According to PBE, Ag3Pd3GaSb [R3m] has a formation energy of -0.1 eV/atom.
At the rev-vdW-DF2 level, WTiS3Te [P3m1] shows a formation energy of -0.9 eV/atom.
According to PET-OMAD-S (machine-learned potential), Sc4In3N7 [R-3m] (R-3m order with 29% unlike pairs) has a formation energy of -1.1 eV/atom.
According to rVV10, PbNbCSn [R3m] has a formation energy of 0.3 eV/atom.
At the PBE level, cubic CdS [F-43m] shows a formation energy of -0.7 eV/atom. As measured, it has a formation enthalpy of -148 kJ/mol (give or take 0.022, at 298 K, by oxide melt solution calorimetry).
At the PET-MAD-S 1.6 (machine-learned potential) level, PbSiCSn [P3m1] (remark: doubtful: it includes the strain energy of another functional's geometry) shows a formation energy of 0.4 eV/atom.
According to SevenNet-0 (machine-learned potential), TiSiO4 [P2] has a formation energy of -2.9 eV/atom.
According to revPBE, Pb6S5Se [C2/m] (remark: doubtful: it includes the strain energy of another functional's geometry) has a formation energy of -0.5 eV/atom.